{"compound": "ordered Sn0.5Si3Ge2.5C", "space_group": "P1, No. 1", "system": "Sb incorporated on the Ge sublattice (site 1 of 5), substituted fraction x = 1/10", "method": "DFT-HSE06", "energy of substitution [eV]": 1.02}
{"compound": "IrN2", "space_group": "P21/c", "system": "Sb substituting for Ir, 1 in 16", "method": "DFT-r2SCAN", "lattice parameter a [Å]": 4.857, "b-axis length [Å]": 4.906, "c [Å]": 4.892, "mean distance between the dopant and its 6 nearest neighbours [Å]": 2.120, "per-atom volume change ΔV/V_0 [%]": 1.351}
{"compound": "(010)-oriented Mn3Ru2CoAs3 surface", "space_group": "Amm2, No. 38", "system": "film 5.5 angstroms in thickness", "method": "DFT-r2SCAN", "total magnetic moment per atom [μ_B/atom]": 1.62}
{"compound": "(0001)-oriented hexagonal UPt3 surface", "system": "film 7.4 angstroms in thickness", "method": "HISS", "calculated bandgap [eV]": 0.00, "lab value": "bulk UPt3 (P63/mmc): band gap = 0 eV (a metal, no gap)"}